Benchmark for RbZn2BO3Br2 (R32)

Lattice constant a: measured: 4.982 Å (single crystal, 293 K, single-crystal X-ray diffraction) | calculated: DFT (r2SCAN) 4.986 Å; hybrid DFT (HSE06) 4.994 Å
Band gap: measured: 5.79 eV (optical gap, UV absorption edge) | calculated: DD-r2SCANH with spin-orbit coupling 7.28 eV; hybrid DFT (HSE06) 5.37 eV; AM05 4.03 eV; PBEsol0 5.98 eV; SCAN 4.26 eV; PBEsol+U 3.94 eV; DFT-PBEsol 3.74 eV; r2SCAN+D4 4.32 eV; GW (G0W0 from r2SCAN) 6.76 eV; DFT-PBE 3.62 eV; HSE06@PBE 5.31 eV; DFT (r2SCAN) 4.30 eV; DFT (LDA) 3.76 eV; PBEsol+D3 3.69 eV
Lattice constant c: measured: 29.2 Å (single crystal, 293 K, single-crystal X-ray diffraction) | calculated: DFT (r2SCAN) 29.46 Å; hybrid DFT (HSE06) 29.8 Å